Simulation summary

We ran HISS on NbCuK₂S₄ (Fddd, no. 70) (r2SCAN+rVV10 optimized structure) and found that its calculated band gap is 3.36 eV.
When Cs2CO3 (P21/c) is calculated with r²SCAN, the calculated band gap is 3.99 eV.
We ran r2SCANh on V₄Ba₂Te₃O₁₈ (C2/c, no. 15) and found that its calculated E_g^dir is 4.07 eV.
When Au₂Hf (I4/mmm, no. 139) is calculated with vdW-DF-cx, the cell volume per atom is 18.0 Å³ per atom.
We ran r²SCAN on Ga₄Bi₂O₉ (Pbam, no. 55) and found that its calculated E_g^dir is 3.44 eV. In the lab, it shows a band gap of 2.75 eV (powder).
When O'3-NiNaO₂ (C2/m, no. 12) is calculated with revPBE+D3, the unit-cell edge length a is 5.383 Å, the b lattice parameter is 2.842 Å, the lattice parameter c is 5.538 Å and the β is 110.83 deg. Experimentally, it has a = 5.319, b = 2.845, c = 5.583 Å (Rietveld refinement of powder X-ray and neutron diffraction, on the paper's own axes).
When Sr-åkermanite (Sr2MgSi2O7) (P-421m) is calculated with optB88-vdW, the ΔE_f is -3.24 eV/atom. Measurements on Sr2MgSi2O7 (P-421m) find a formation enthalpy of -921.74 kcal/mol (298 K).
We ran r2SCAN+D3 on Ti₅Ge₃ (P6₃/mcm, no. 193) and found that its cell volume per atom is 15.7 Å³ per atom. When it is measured, the volume is 16.06 Å³/atom (diffraction).
We ran r2SCAN, corrected for spin-orbit coupling on ThRh3 (Pm-3m) and found that its ΔE_f is -0.74 eV/atom. Experiment gives it a formation enthalpy of -241 kJ/mol (high-temperature direct synthesis calorimetry).
We ran r²SCAN on Heusler SnTiRu₂ (Fm-3m, no. 225) and found that its ΔE_f is -0.65 eV/atom.
When zincochromite (Cr₂ZnO₄) is calculated with rVV10, the effective isotropic shear modulus μ is 63.9 GPa, the isotropic Young's modulus is 171 GPa, the Poisson's ratio (polycrystalline average) is 0.341, the C11 is 250 GPa, the C12 is 145 GPa and the C13 is 145 GPa.
When TaCl₅ (C2/m, no. 12) is calculated with vdW-DF2, the ΔE_f is -1.63 eV/atom. As measured, it has a formation enthalpy of -859 kJ/mol, or -1.484 eV/atom (monoclinic, 298 K).
When Rh₂Lu Laves phase is calculated with LDA, the ΔE_f is -0.75 eV/atom.
We ran MS2 on ZrRb₂F₆ (P-3m1, no. 164) and found that its calculated E_g^dir is 7.34 eV.
When Ti2GeC MAX phase (P63/mmc) is calculated with rev-vdW-DF2, the bulk modulus B_0 is 161 GPa. Experiment gives Ti2GeC (P63/mmc) a bulk modulus of 211 GPa (298 K, compression).
When LaTe₃ (Cmcm, no. 63) is calculated with r2SCAN+rVV10, the speed of sound for longitudinal waves is 3.32 km/s, the shear wave velocity is 1.88 km/s and the Debye temperature is 187 K. Measurements on it find a Debye temperature of 180.4 K (single crystal, calorimetric, relaxation calorimetry).
When CaFe4Sb12 (Im-3) is calculated with r2SCAN+D4, the cell volume per atom is 22.6 Å³ per atom.
When dwornikite (NiSO₄·H₂O) is calculated with LDA, the bulk modulus B_0 is 83 GPa. When it is measured, the bulk modulus is 63.4 GPa (single crystal, single-crystal XRD in a diamond-anvil cell to 2.3 GPa).
When spinel-type K₂HgC₄N₄ is calculated with revPBE+D3, the effective isotropic shear modulus μ is 2.26 GPa, the isotropic Young's modulus is 6.42 GPa, the Poisson's ratio (polycrystalline average) is 0.420, the C11 is 18.6 GPa, the C12 is 10.8 GPa and the C13 is 10.8 GPa.
We ran vdW-DF3-opt2 on hexagonal perovskite Ta₄Ba₅O₁₅ and found that its calculated E_g^dir is 3.08 eV.
We ran HSEsol on olivine Mg₂SiO₄ and found that its ΔE_f is -3.02 eV/atom. Experimentally, it has a formation enthalpy of -2174 kJ/mol, or -3.2189 eV/atom (298 K).
When B1 NbC is calculated with revPBE+D3, the speed of sound for longitudinal waves is 8.82 km/s, the shear wave velocity is 5.30 km/s and the Debye temperature is 781 K. Measurements on it find a Debye temperature of 742 K (from elastic constants, per gram-atom of alloy).
We ran vdW-DF-cx on Zn2Mo3O8 (P63mc) and found that its unit-cell edge length a is 5.758 Å and its lattice parameter c is 9.923 Å. Experimentally, it has a = 5.759, c = 9.903 Å (diffraction).
We ran PBE+D3 on InSb2S4Cl (C2/m) and found that its unit-cell edge length a is 19.703 Å, its b lattice parameter is 3.857 Å, its lattice parameter c is 11.359 Å and its β is 118.13 deg. Measurements on it find a = 19.877, b = 3.852, c = 11.484 Å (293 K, X-ray diffraction, on the paper's own axes).